{"formula": "Sc4TeSe3", "sg": "Pmmm", "case": "neutral O interstitial, 32-atom cell", "xc": "r²SCAN+rVV10", "remark": "doubtful: the average over energy may be far from the value at the Fermi level itself, and can even change the other way", "electronic density of states near the Fermi level (within about 0.4 eV) [states/eV per atom]": 0.585}
{"formula": "orthorhombic CuGeO3", "sg": "Pmma", "xc": "r²SCAN50", "remark": "not the ground state", "calculated widest DOS gap near the Fermi level E_F [eV]": 7.145, "calculated highest occupied to lowest unoccupied eigenvalue gap [eV]": 7.145, "maximum atom-resolved spin moment [μB]": 0.869, "measured": "band gap 3.5 eV (orthorhombic chain germanate, optical absorption)"}
{"formula": "Ag3Te2", "sg": "P2", "case": "Au_Ag (10-fold site), 1 in 18", "xc": "r²SCAN+rVV10", "remark": "doubtful: it includes the strain energy of another functional's geometry", "substitution energy [eV]": 0.19}
{"formula": "B2La2N3Ni2Y", "sg": "I4/mmm", "case": "(100)-oriented surface, 3.6 Å film", "xc": "DFT-HSE06", "remark": "doubtful: it includes the strain energy of another functional's geometry", "E_surf [J m⁻²]": 1.41}
{"formula": "In4LuNi2Y", "sg": "Amm2", "xc": "r²SCAN+rVV10", "electronic density of states near the Fermi level (within about 0.4 eV) [states/eV per atom]": 0.411, "YNiIn2–LuNiIn2 mixing energy (Cmcm endmembers as reference) [meV/atom]": 0.850}
{"formula": "Sr2MgAu", "sg": "P4/mmm", "case": "(110) surface, 13.4 Å film", "xc": "DFT-r2SCAN", "vacuum work function [eV]": 2.61}
{"formula": "NbSn2", "sg": "I4/mmm", "case": "(001)-oriented surface, 13.9 Å film", "xc": "DFT-r2SCAN", "electronic density of states near the Fermi level (within about 0.2 eV) [states/eV per atom]": 0.496}
{"formula": "cristobalite-type GeO2", "sg": "P4_12_12", "case": "Pd_Ge, 1 in 8", "xc": "DFT-r2SCAN", "total spin moment per cell [μB]": 2, "maximum atom-resolved spin moment [μB]": 0.740}
{"formula": "Ag2GeHgS3Se", "sg": "Cm", "case": "(010)-oriented surface, 4.0 Å film", "xc": "HISS+SOC", "calculated band gap E_g [eV]": 3.25}
{"formula": "YScO3", "sg": "R3", "case": "Ti substituting for Sc (site 2 of 2), 1 in 8", "xc": "DFT-HSE06", "calculated widest DOS gap near the Fermi level E_F [eV]": 3.172, "calculated highest occupied to lowest unoccupied eigenvalue gap [eV]": 2.711, "total spin moment per cell [μB]": 1, "maximum atom-resolved spin moment [μB]": 0.739, "measured": "YScO3 (phase not stated): band gap 5.8 eV (film, co-sputtered on Ge)"}
{"formula": "A15 Nb3Pt", "xc": "PBEsol+DMFT", "largest long-lived d-shell local moment in the paramagnetic state [μB]": 0.184, "largest unscreened (instantaneous) d-shell local moment [μB]": 1.738}
{"formula": "N6NbTi4Zr", "sg": "P2/m", "case": "neutral V_N (site 2 of 4), 24-atom cell", "xc": "vdW-DF-cx", "electronic density of states near the Fermi level (within about 0.4 eV) [states/eV per atom]": 0.452}